Simulation summary

Within PBE, PtNi3SiGe3 [Pm] (-2.4% biaxial strain in the (001) plane) is found to have a theoretical band gap of 0.00 eV. MnCo6Pt [P4/mmm] (+0.75% biaxial strain in the (100) plane) was studied in PBE+rVV10L, where its net moment equals 1.33 μB per atom. SrCaTiZrO6 [F-43m] was studied in PBEsol, where its theoretical band gap equals 2.43 eV. TiTaGeSi3 [C222] (-3% biaxial strain in the (010) plane) was studied in LDA+SOC, where its theoretical band gap equals 0.00 eV. Within r2SCAN+SOC, Li4GaBSb2 [R-3m] (at 6 GPa) is found to have a theoretical band gap of 0.00 eV. NaGe3P3 [Pmc21] was studied in PBEsol, where its mean electron mass equals 0.37 electron masses. Within vdW-DF, NiSBr [Pmmn] is found to have a volume of 22.3 Å³ per atom. Within r2SCAN, intermetallic PdPb2 [I4/mcm] (+0.5% biaxial strain in the (001) plane) is found to have a strain normal to the (001) plane of -0.469 %. barium strontium titanium oxide (Ba2SrTi3O9) [P4mm] (+2.4% biaxial strain in the (001) plane, other dimensions held) was studied in rigid-ion Morse (force field) (remark: doubtful), where its energy relative to the unstrained cell equals 15.19 meV/atom and its mean in-plane stress, positive in tension equals 7.556 GPa. Ag2PbGeSe4 [I-4] was studied in RPBE, where its theoretical band gap equals 0.61 eV. Within PBE+D3(BJ), W3MoS8 [Imm2] (+2.25% biaxial strain in the (010) plane, other dimensions held) is found to have a mean electron mass of 0.54 electron masses. A sheet of Zr2Sn2SSe7 (+2.4% uniaxial strain in its plane, at right angles to a shortest lattice vector) was studied in WC, where its work function equals 5.91 eV. Within PW91, WMoN3F3 [Cm] (-2.4% biaxial strain in the (100) plane) is found to have a density of states within about 0.2 eV of the Fermi level of 0.393 states/eV per atom. Within CHGNet 0.3.0 (machine-learned potential), indium gallium scandium nitride (InGa2ScN4) [P3m1] (+0.5% uniaxial strain along [0001]) is found to have an energy relative to the unstrained cell of 0.154 meV/atom and a uniaxial stress, positive in tension of 0.677 GPa. cadmium lead selenide (CdPb4Se5) [I-4m2] was studied in PBEsol, where its hole mass (harmonic mean over directions) equals 0.567 m_e. barium aluminum silicide (Ba3Al2Si2) [Immm] (-1% biaxial strain in the (001) plane) was studied in r2SCAN, where its lattice constant a equals 4.263 Å, its lattice constant b equals 5.090 Å, its lattice constant c equals 20.09 Å, its density equals 3.978 g/cm³, its mean distance to the nearest neighbour equals 2.950 Å and its shortest distance from Al to its first shell of neighbours equals 2.531 Å. When Ba3Al2Si2 (Immm) is measured, a = 4.204, b = 5.081, c = 19.57 Å (diffraction, on the paper's own axes).